compound  symmetry  theory  bulk modulus [GPa]  expt.
Cs$_2$ZnCl$_2$Br$_2$  I4/mmm, No. 139  PET-OMAD-S (machine-learned potential)  17  -
NaCaCoH6  F-43m  PET-OMat-S+D3(BJ) (machine-learned potential)  45  -
MgCdZn$_2$S$_4$  Amm2, No. 38  MACE-MPA-0 (machine-learned potential)  62  -
AcInS$_2$  P2$_1$/m, No. 11  DFT-PBEsol  61  -
TiNb$_2$Mn  Immm, No. 71  MACE-MPA-0 (machine-learned potential)  177  -
triclinic MgCdPbSiPAs3  P1, No. 1  DFT-PBEsol  57  -
AlGa2PBi2  I-4m2  SevenNet-l3i5 (machine-learned potential)  45  -
AgGaSnS$_4$  I$\bar{4}$, No. 82  DFT-PBEsol  34  -
Pd$_2$AuCu$_3$  P4/mmm, No. 123  DFT-HSE06  147  -
LaYTl$_2$S$_4$  P2/m, No. 10  DFT-PBEsol  48  -
MgY$_2$Au  P4/mmm, No. 123  DFT-HSE06  60  -
In$_2$Al$_5$As$_4$P$_3$  R3m, No. 160  PET-MAD-S 1.6 (machine-learned potential)  68  -
Hg2Mg2Se3Te  P-4m2  PET-OMat-S (machine-learned potential)  41  -
LaPd$_2$Pt$_2$Ag  Imm2, No. 44  SevenNet-0 (machine-learned potential)  138  -
La$_2$GaAl$_2$Ge  P$\bar{6}$m2, No. 187  DFT-PBEsol  74  -
CsRbNa$_2$Zr$_2$O$_6$  Amm2, No. 38  DFT-PBEsol  56  -
Na2HgSnSe4  I-4  SevenNet-0 (machine-learned potential)  25  -
KCaI$_2$Br  Cmcm, No. 63  PET-OMat-S+D3(BJ) (machine-learned potential)  19  -
Sb$_3$AlN$_3$As  Pm, No. 6  PET-MAD-S 1.6 (machine-learned potential)  44  -
Mg$_2$NiAg  P4/mmm, No. 123  DFT-PBEsol  83  -
rock-salt RbI  Fm-3m  PET-OMAD-S (machine-learned potential)  11  bulk modulus = 10.6 GPa (rocksalt, 293 K)
Ba2AgAuSb2  P-6m2  PET-OMat-S (machine-learned potential)  40  -
Ti$_2$MoVN$_4$  P3m1, No. 156  DFT-PBEsol  318  -
Y$_5$ScN$_4$  C2/m, No. 12  PET-OMat-S (machine-learned potential)  92  -
Zn$_2$SnGe$_2$O$_8$  C2/m, No. 12  MACE-MPA-0+D3(BJ) (machine-learned potential)  136  -
InGaAlBAsN3  P1  DFT-r2SCAN  156  -
LuAlB2O6  R-3  MACE-MPA-0 (machine-learned potential)  177  -
Cd$_2$Mg$_2$S$_3$Se  Pmm2, No. 25  DFT-PBEsol  57  -
KAgH2F4  I422  vdW-DF2  44  -
BaCd$_3$O$_4$  Cmmm, No. 65  MACE-MPA-0 (machine-learned potential)  56  -
rock-salt CaTe  -  DFT-r2SCAN  40  bulk modulus = 42 GPa (powder)
Hf3TaCN3  P4/mmm  MACE-MPA-0 (machine-learned potential)  309  -